First-principles data

r2SCAN predicts that hexagonal Mg3RhIr2Sn3 (space group P-62m) has a C11 of 216 GPa, a C12 of 113 GPa, a C13 of 93.7 GPa, a C33 of 113 GPa and a C44 of 59.3 GPa.

r2SCAN+rVV10 predicts that rhombohedral Y2InSe (space group R-3m) has a C11 of 110 GPa, a C12 of 31.6 GPa, a C13 of 60.5 GPa, a C33 of 103 GPa, a C44 of 61.9 GPa and a C14 of 31.0 GPa.

r2SCAN predicts that hexagonal Ca2RhAl3 (space group P63/mmc) has a C11 of 132 GPa, a C12 of 38.1 GPa, a C13 of 46.6 GPa, a C33 of 173 GPa and a C44 of 56.7 GPa.

r2SCAN gives monoclinic CoGeSe (space group P21) a C11 of 252 GPa, a C12 of 55.9 GPa, a C13 of 63.2 GPa, a C22 of 286 GPa, a C23 of 49.2 GPa and a C33 of 247 GPa.

r2SCAN predicts that cubic Zn4B6O13 (space group I-43m) has a C11 of 315 GPa, a C12 of 144 GPa and a C44 of 102 GPa. In the lab, it shows a C11 of 312.2 GPa (ultrasonic resonance), a C12 of 137.6 GPa (ultrasonic resonance) and a C44 of 102.3 GPa (ultrasonic resonance).

r2SCAN gives orthorhombic Sc2RhCuAl4 (space group Amm2) a C11 of 167 GPa, a C12 of 97.7 GPa, a C13 of 67.1 GPa, a C22 of 192 GPa, a C23 of 67.0 GPa and a C33 of 193 GPa.

r2SCAN+rVV10 predicts that triclinic C12H12BN8O4PbRe (space group P-1) has a C24 of -1.4 GPa, a C25 of 1.7 GPa, a C26 of 1.0 GPa, a C34 of 1.4 GPa, a C35 of 4.7 GPa and a C36 of 1.3 GPa.

r2SCAN+rVV10 predicts that triclinic C28H32CdN2O4P2S4 (space group P-1) has a C11 of 17.3 GPa, a C12 of 6.9 GPa, a C13 of 14.5 GPa, a C22 of 13.2 GPa, a C23 of 8.1 GPa and a C33 of 32.4 GPa.

r2SCAN gives triclinic Na4Cu(P3O9)2·4H2O (space group P-1) a C24 of -6.4 GPa, a C25 of 2.3 GPa, a C26 of -1.4 GPa, a C34 of 9.7 GPa, a C35 of -4.1 GPa and a C36 of -4.9 GPa.

r2SCAN gives Sr4Mg3Ag2 (space group C2/m) a C44 of 14.1 GPa, a C55 of 9.3 GPa, a C66 of 19.2 GPa, a C15 of -2.5 GPa, a C25 of -1.9 GPa and a C35 of 3.1 GPa.

r2SCAN+rVV10 predicts that orthorhombic Cu2ZnSnTe2Se2 (space group Fmm2) has a C11 of 97.2 GPa, a C12 of 29.6 GPa, a C13 of 49.7 GPa, a C22 of 104 GPa, a C23 of 49.3 GPa and a C33 of 80.9 GPa.

r2SCAN gives orthorhombic CuPtPS2 (space group Cmc21) a C11 of 208 GPa, a C12 of 109 GPa, a C13 of 65.1 GPa, a C22 of 201 GPa, a C23 of 67.3 GPa and a C33 of 274 GPa.

r2SCAN gives monoclinic Ti3C2 (space group C2/m) a C46 of -9.7 GPa.

r2SCAN+rVV10 predicts that UO2(C2O4)·3H2O (space group P21/c) has a C44 of 5.9 GPa, a C55 of 22.6 GPa, a C66 of 3.7 GPa, a C15 of 10.0 GPa, a C25 of 8.8 GPa and a C35 of 15.0 GPa.

r2SCAN+rVV10 predicts that Zr2NbSe6 (space group C2/m) has a C46 of 18.7 GPa.

r2SCAN gives orthorhombic V12MnSi3 (space group Pmmm) a C11 of 321 GPa, a C12 of 112 GPa, a C13 of 117 GPa, a C22 of 346 GPa, a C23 of 110 GPa and a C33 of 317 GPa.

r2SCAN gives orthorhombic CaYAu2Ga4 (space group Amm2) a C44 of 43.0 GPa, a C55 of 56.2 GPa and a C66 of 70.4 GPa.

r2SCAN+rVV10 predicts that C15H10CsNO4 (space group P21) has a C46 of 0.2 GPa.

r2SCAN gives Sc4C2Sb (space group Cmcm) a C11 of 178 GPa, a C12 of 81.8 GPa, a C13 of 75.5 GPa, a C22 of 183 GPa, a C23 of 68.8 GPa and a C33 of 187 GPa.

r2SCAN+U gives triclinic Ba4Co3NbO12 (space group P1) a C45 of 0.5 GPa, a C46 of -0.8 GPa and a C56 of 1.7 GPa.

r2SCAN predicts that PdAl6Ge2 (space group P-62m) has a C11 of 120 GPa, a C12 of 106 GPa, a C13 of 62.5 GPa, a C33 of 112 GPa and a C44 of 33.6 GPa.

r2SCAN predicts that monoclinic Ca2Mg3Cu2Ga (space group Cm) has a C46 of 3.0 GPa.

r2SCAN gives orthorhombic Y2ZrCo2 (space group Immm) a C11 of 117 GPa, a C12 of 81.5 GPa, a C13 of 58.7 GPa, a C22 of 142 GPa, a C23 of 23.5 GPa and a C33 of 110 GPa.

r2SCAN+U predicts that triclinic Fe17O18 (space group P-1) has a C45 of 2.5 GPa, a C46 of 1.3 GPa and a C56 of 3.4 GPa.

r2SCAN gives monoclinic Yb2CuGe6 (space group C2/m) a C46 of 0.2 GPa.

r2SCAN predicts that orthorhombic HfTiB3 (space group Cmcm) has a C44 of 237 GPa, a C55 of 261 GPa and a C66 of 226 GPa.

r2SCAN gives FePt2Zn (space group Pmmm) a C11 of 377 GPa, a C12 of 165 GPa, a C13 of 103 GPa, a C22 of 282 GPa, a C23 of 168 GPa and a C33 of 344 GPa.

r2SCAN gives hexagonal YMgAl (space group P-62m) a C11 of 112 GPa, a C12 of 27.6 GPa, a C13 of 38.4 GPa, a C33 of 109 GPa and a C44 of 63.5 GPa.

r2SCAN gives RhPd (space group R-3m) a C11 of 359 GPa, a C12 of 176 GPa, a C13 of 148 GPa, a C33 of 378 GPa, a C44 of 78.2 GPa and a C14 of 27.5 GPa.

r2SCAN gives cubic Ti6IrPd (space group Pm-3) a C11 of 259 GPa, a C12 of 108 GPa and a C44 of 37.9 GPa.

r2SCAN gives tetragonal Ca4AsNSe (space group I4mm) a C11 of 123 GPa, a C12 of 15.3 GPa, a C13 of 32.7 GPa, a C33 of 116 GPa, a C44 of 36.1 GPa and a C66 of 37.5 GPa.

r2SCAN predicts that hexagonal YHf3N4 (space group P63/mmc) has a C11 of 454 GPa, a C12 of 132 GPa, a C13 of 141 GPa, a C33 of 448 GPa and a C44 of 171 GPa.